First-principles data

According to PET-OMat-S (machine-learned potential), T2-MgAl₂C₂ (uniaxially strained by -3% along [112̄0]) has an energy relative to the unstrained cell of 8.016 meV/atom and a uniaxial stress, positive in tension of -7.837 GPa.
According to GGA-PBE, ε-TiH₂ (external pressure of 2.5 GPa) has a resistivity times mean free path, ρλ (in the basal plane) of 16.27 10⁻¹⁶ Ω m² and a resistivity times mean free path, ρλ (along c) of 14.18 10⁻¹⁶ Ω m².
At the GGA-PBE level, 3C-SiC [#216] (uniaxially strained by -3% along [001]) shows a volume of 10.3 Å³/atom. Experiment gives unstrained SiC (F-43m) a volume of 10.35 Å³/atom (diffraction).
At the DFT-LDA level, hexagonal graphite (C) (uniaxially strained by -4.5% along [112̄0]) shows a volume of 8.3 Å³/atom. Measurements on unstrained C (P63/mmc) find a volume of 8.82 Å³/atom (diffraction).